Task: estimate the DFT (PBEsol) result for chalcopyrite CdSnAs2.
Answer: elastic constant C33 73.8 GPa, elastic constant C44 33.0 GPa and elastic constant C66 32.6 GPa

Q: What does PBE0 give for andradite garnet Ca3Fe2Si3O12?
A: The elastic constant C33 is 282 GPa, the elastic constant C44 is 82.5 GPa and the elastic constant C66 is 82.5 GPa.
In the lab, it shows a C44 of 85 GPa (andradite, garnet, single crystal, 298 K, 96 mol% andradite).

Q: What does revPBE+D3 give for PbFeO(BO3) [Pnma] (remark: D3 may have made this false)?
A: The elastic constant C33 is 138 GPa, the elastic constant C44 is 62.8 GPa and the elastic constant C66 is 30.9 GPa.

Task: estimate the vdW-DF2 result for argutite (GeO2).
Answer: elastic constant C33 430 GPa, elastic constant C44 113 GPa and elastic constant C66 202 GPa
As measured, it has a C33 of 599.4 GPa (rutile structure, 298 K), a C44 of 161.5 GPa (rutile structure, 298 K) and a C66 of 258.4 GPa (rutile structure, 298 K).

Task: estimate the vdW-DF2 result for LiCrGe2O6 [P21/c].
Answer: elastic constant C33 142 GPa, elastic constant C44 52.6 GPa and elastic constant C66 61.8 GPa

Q: What does vdW-DF-cx give for Ti2InC [P63/mmc]?
A: The elastic constant C33 is 263 GPa, the elastic constant C44 is 93.4 GPa and the elastic constant C66 is 114 GPa.

Q: What does r²SCAN0 give for GGG (Gd3Ga5O12)?
A: The elastic constant C33 is 307 GPa, the elastic constant C44 is 95.9 GPa and the elastic constant C66 is 95.9 GPa.
Measurements on Gd3Ga5O12 (Ia-3d) find a C44 of 90.4 GPa (garnet, single crystal, 293 K).

Q: What does r²SCANh give for LaRu4Sb12 [Im-3]?
A: The elastic constant C33 is 221 GPa, the elastic constant C44 is 47.4 GPa and the elastic constant C66 is 47.4 GPa.

Q: What does PBE+D3 give for Pb5Ge3O11 [P3]?
A: The elastic constant C33 is 79.2 GPa, the elastic constant C44 is 19.4 GPa and the elastic constant C66 is 18.2 GPa.
When Pb5Ge3O11 (P3) is measured, the C33 is 93 GPa (298 K, ultrasonic pulse superposition), the C44 is 22.3 GPa (298 K, ultrasonic) and the C66 is 21.3 GPa (298 K, ultrasonic pulse superposition).

Task: estimate the optB88-vdW result for zinc-blende GaAs [F-43m].
Answer: elastic constant C33 98.6 GPa, elastic constant C44 51.2 GPa and elastic constant C66 51.2 GPa
When it is measured, the C44 is 59.44 GPa (β-ZnS type, single crystal, 298 K).

Task: estimate the HSE06+D3 result for CaFeSi2O6 hedenbergite.
Answer: elastic constant C33 267 GPa, elastic constant C44 68.8 GPa and elastic constant C66 38.1 GPa

Q: What does vdW-DF3-opt2 give for NaTl-type LiIn?
A: The elastic constant C33 is 37.0 GPa, the elastic constant C44 is 26.8 GPa and the elastic constant C66 is 26.8 GPa.
As measured, it has a C44 of 26.66 GPa (single crystal, 293 K, ultrasonic).

Task: estimate the B3LYP result for dwornikite (NiSO4·H2O).
Answer: elastic constant C33 89.5 GPa, elastic constant C44 33.5 GPa and elastic constant C66 37.0 GPa

Task: estimate the r²SCAN+D3 result for CeRhAs [Pnma].
Answer: elastic constant C33 221 GPa, elastic constant C44 32.5 GPa and elastic constant C66 42.0 GPa

Q: What does HSE06+D3 give for fcc Rh?
A: The elastic constant C33 is 527 GPa, the elastic constant C44 is 237 GPa and the elastic constant C66 is 237 GPa.
As measured, Rh (Fm-3m) has a C44 of 184.1 GPa (single crystal, 300 K).

Task: estimate the DFT-LDA result for half-Heusler HfCoSb.
Answer: elastic constant C33 317 GPa, elastic constant C44 82.6 GPa and elastic constant C66 82.6 GPa